TiMoIr4 (No. 216) / GGA-PBEsol / density 16.40 g/cm³ / mean distance to the nearest neighbour 2.683 Å / lattice constant a 7.177 Å / mean distance from the Ir site to its 6 nearest neighbours 2.538 Å
MgGeO2 (No. 99) / rev-vdW-DF2 / density 3.444 g/cm³ / mean distance to the nearest neighbour 2.001 Å / lattice constant a 3.774 Å / lattice constant c 4.364 Å / mean distance from the Mg site to its 4 nearest neighbours 1.968 Å
thiospinel Co3S4 / GGA-PBEsol / density 5.292 g/cm³ / mean distance to the nearest neighbour 2.130 Å / lattice constant a 9.149 Å / mean distance from the S site to its 4 nearest neighbours 2.192 Å [measured: density = 4.85 g/cm³ (linnaeite), a = 9.457 Å (linnaeite, spinel)]
ScYO3 (No. 155) / GGA-PBE / density 4.544 g/cm³ / mean distance to the nearest neighbour 2.162 Å / lattice constant a 5.598 Å / lattice constant c 14.69 Å / mean distance from the Y site to its 6 nearest neighbours 2.288 Å [measured: ScYO3 (perovskite, Pnma): density = 4.931 g/cm³ (from unit-cell volume)]
YGa3 (Pm-3m) / GGA-PBE / density 6.308 g/cm³ / mean distance to the nearest neighbour 3.027 Å / lattice constant a 4.281 Å / mean distance from the Ga site to its 12 nearest neighbours 3.027 Å
BAl3P2As2 (Pmm2) / GGA-PBE / density 3.203 g/cm³ / mean distance to the nearest neighbour 2.300 Å / lattice constant a 3.761 Å / lattice constant b 3.788 Å / lattice constant c 11.05 Å / mean distance from the B site to its 4 nearest neighbours 2.186 Å
orthorhombic perovskite BaTiO3 / GGA-PBE / density 5.782 g/cm³ / mean distance to the nearest neighbour 2.062 Å / lattice constant a 3.971 Å / lattice constant b 5.782 Å / lattice constant c 5.833 Å / shortest distance from Ti to another atom 1.846 Å [measured: a = 3.983, b = 5.675, c = 5.695 Å (diffraction, on the paper's own axes); BaTiO3 (phase not stated): density = 6.011 g/cm³ (annealed commercial powder, X-ray diffraction)]
Ge3C (No. 115) / GGA-PBE / density 5.424 g/cm³ / mean distance to the nearest neighbour 2.192 Å / lattice constant a 3.645 Å / lattice constant c 5.298 Å / mean distance from the C site to its 4 nearest neighbours 2.123 Å
Hf4ZrS2Se8 (No. 156) / r²SCAN+D3(BJ) / density 6.733 g/cm³ / mean distance to the nearest neighbour 2.646 Å / lattice constant a 3.733 Å / lattice constant c 30.68 Å / mean distance from the Zr site to its 6 nearest neighbours 2.678 Å
PtSn4 (No. 68) / LDA / density 9.684 g/cm³ / mean distance to the nearest neighbour 2.772 Å / lattice constant a 6.382 Å / lattice constant b 11.35 Å / lattice constant c 6.343 Å / mean distance from the Pt site to its 8 nearest neighbours 2.774 Å [measured: a = 6.418, b = 11.366, c = 6.384 Å (orthorhombic PtSn4, Ccce setting, diffraction refinement, on the paper's own axes)]
CaHfPd7Hg3 (No. 6) / GGA-PBEsol / density 11.79 g/cm³ / mean distance to the nearest neighbour 2.673 Å / lattice constant a 5.290 Å / lattice constant b 4.403 Å / lattice constant c 9.520 Å / β of the conventional cell 96.06 °
Li4Zr2SiGeO10 (P-4m2) / GGA-PBEsol / density 3.893 g/cm³ / mean distance to the nearest neighbour 1.833 Å / lattice constant a 6.847 Å / lattice constant c 4.285 Å / mean distance from the Zr site to its first shell of neighbours 1.917 Å
InB3N3As (Pmm2) / r²SCAN+D3(BJ) / density 4.261 g/cm³ / mean distance to the nearest neighbour 1.587 Å / lattice constant a 2.886 Å / lattice constant b 6.653 Å / lattice constant c 5.362 Å / mean distance from the In site to its 3 nearest neighbours 1.981 Å
InBiO2 (No. 194) / GGA-PBE / density 7.476 g/cm³ / mean distance to the nearest neighbour 2.325 Å / lattice constant a 3.594 Å / lattice constant c 14.13 Å / mean distance from the In site to its 2 nearest neighbours 2.294 Å
WReS4 (No. 187) / rev-vdW-DF2 / density 7.737 g/cm³ / mean distance to the nearest neighbour 2.410 Å / lattice constant a 3.179 Å / lattice constant c 12.22 Å / mean distance from the S site to its 3 nearest neighbours 2.410 Å
wurtzite CdTe, relaxed from Cmc2_1 / r²SCAN / density 5.647 g/cm³ / mean distance to the nearest neighbour 2.839 Å / lattice constant a 4.632 Å / lattice constant c 7.597 Å / shortest distance from Cd to another atom 2.839 Å [measured: density = 5.9 g/cm³ (wurtzite, 300 K), a = 4.57, c = 7.47 Å]